{"compound": "NaLiBaSnO4", "space_group": "I-4", "method": "r2SCAN", "atomic volume [A^3/atom]": 14.9}
{"compound": "Ca2Sn2SiP", "space_group": "P4mm", "method": "mBEEF", "atomic volume [A^3/atom]": 26.9}
{"compound": "intermetallic Cu3Sn", "space_group": "P6_3/mmc, #194", "system": "(0001)-plane biaxial strain: -1%", "method": "PBEsol", "atomic volume [A^3/atom]": 13.7, "experiment": "unstrained Cu3Sn (Cmcm): volume = 14.29 Å³/atom (293 K, diffraction)"}
{"compound": "TaSi4C5", "space_group": "P3m1, #156", "method": "GFN1-xTB (tight binding)", "atomic volume [A^3/atom]": 11.8}